Calculated properties

We ran SCAN on BaIrH$_6$ (R$\bar{3}$m) (remark: doubtful: it includes the strain energy of another functional's geometry) and found that its E$_{form}$ is -0.21 eV/atom.
We ran GGA-PBEsol on SrCl$_2$ (Pnma) and found that its E$_{form}$ is -2.56 eV/atom. Measurements on SrCl2 (alpha, Fm-3m) find a formation enthalpy of -828.85 kJ/mol (single crystal, 298.15 K, solution calorimetry).
When TiCu4 (I4/m) is calculated with mBEEF (remark: doubtful: it includes the strain energy of another functional's geometry), the E$_{form}$ is -0.11 eV/atom. In experiments on TiCu4 (Pnma), the formation enthalpy is -27.65 kJ/mol, or -0.05731 eV/atom (calorimetry).
When Sc$_4$Bi$_3$SbSe$_4$ (I4mm) is calculated with PET-OMat-S (machine-learned potential), the E$_{form}$ is -1.02 eV/atom.
When Pb$_2$HgSnS$_4$ (Pmm2) is calculated with AM05 (remark: doubtful: it includes the strain energy of another functional's geometry), the E$_{form}$ is -0.32 eV/atom.
We ran RPA@r²SCAN on WSnS2Se2 (R3m) and found that its E$_{form}$ is -0.39 eV/atom.
When Ti$_2$InP (P6$_3$/mmc) is calculated with HSE, the E$_{form}$ is -0.80 eV/atom.
We ran r²SCAN on ThCr2Si2-type BaZn$_2$As$_2$ and found that its E$_{form}$ is -0.81 eV/atom.
When BaAs$_2$B$_2$O$_7$ (R32) is calculated with r²SCAN+D3(BJ)-ATM, the E$_{form}$ is -2.31 eV/atom.
We ran GGA-PBEsol on MgZn$_2$Te$_3$ (P3m1) and found that its E$_{form}$ is -0.52 eV/atom.
We ran MS-PBEl on Ta$_6$PtSn (Pm$\bar{3}$) and found that its E$_{form}$ is -0.23 eV/atom.
We ran GGA-PBEsol on Hg2MgTe3 (Imm2) and found that its E$_{form}$ is -0.36 eV/atom.
We ran r²SCAN on In3Ga2N5 (R3m) and found that its E$_{form}$ is -0.23 eV/atom.
When Ti$_2$O (P4$_2$/mnm) is calculated with r²SCAN, the E$_{form}$ is -1.94 eV/atom.
We ran HSE on ZnSiO$_3$ (R3c) and found that its E$_{form}$ is -2.14 eV/atom. In experiments on ZnSiO3 (phase not stated), the formation enthalpy is -1262 kJ/mol.
We ran HSE on Lu$_3$ScIn$_4$ (I4/mmm) and found that its E$_{form}$ is -0.48 eV/atom.
We ran LDA on ordered InGaS$_{2.5}$Se$_{0.5}$ (C2) (remark: doubtful: it includes the strain energy of another functional's geometry) and found that its E$_{form}$ is -0.59 eV/atom.
We ran GGA-PBEsol on CdAlGeN$_3$ (P2$_1$) and found that its E$_{form}$ is -0.54 eV/atom.
When Ti2NbAl5 (Pmm2) is calculated with HSE, the E$_{form}$ is -0.46 eV/atom.
We ran mBEEF on BaSrHgP$_2$ (Cmc2$_1$) (remark: doubtful: it includes the strain energy of another functional's geometry) and found that its E$_{form}$ is -0.99 eV/atom.
When ordered Ta$_{1.75}$Nb$_{0.25}$Mo (I4/mmm) is calculated with GGA-PBEsol, the E$_{form}$ is -0.12 eV/atom.
We ran GGA-PBEsol on Mg$_5$HgO$_6$ (C2/m) and found that its E$_{form}$ is -2.27 eV/atom.
When WRu$_2$Ni (I4/mmm) is calculated with OFR2, the E$_{form}$ is 0.03 eV/atom.
We ran HSE on AuAg (Pmma) and found that its E$_{form}$ is -0.06 eV/atom. Experimentally, Ag0.5Au0.5 (alloy, Fm-3m) has a formation enthalpy of -0.95 kcal/mol, or -0.0412 eV/atom (solid solution).
We ran GGA-PBEsol on Hf3C2 (R-3m) and found that its E$_{form}$ is -0.84 eV/atom.
When BiSb3P4S4 (P1) is calculated with PET-MAD-S 1.6+D3(BJ) (machine-learned potential), the E$_{form}$ is -0.10 eV/atom.
When Ti2CuZn (I4/mmm) is calculated with WC (remark: doubtful: it includes the strain energy of another functional's geometry), the E$_{form}$ is -0.13 eV/atom.
We ran rVV10 on TiSn$_3$S$_3$Se$_5$ (P3m1) and found that its E$_{form}$ is -0.55 eV/atom.
We ran LDA on FeNi$_7$ (Fm$\bar{3}$m) and found that its E$_{form}$ is -0.02 eV/atom.
When In$_2$Al$_5$As$_4$P$_3$ (R3m) is calculated with PBEsol+D3(BJ) (remark: doubtful: it includes the strain energy of another functional's geometry), the E$_{form}$ is -0.31 eV/atom.
We ran LDA on rhombohedral LaAlO$_3$ (R$\bar{3}$c) (remark: doubtful: it includes the strain energy of another functional's geometry) and found that its E$_{form}$ is -3.73 eV/atom. Experiment gives it a formation enthalpy of -3588 kJ/mol for La2Al2O6 (298 K).
When Sr$_2$NiSi$_3$ (Pmm2) is calculated with MS-PBEl, the E$_{form}$ is -0.41 eV/atom.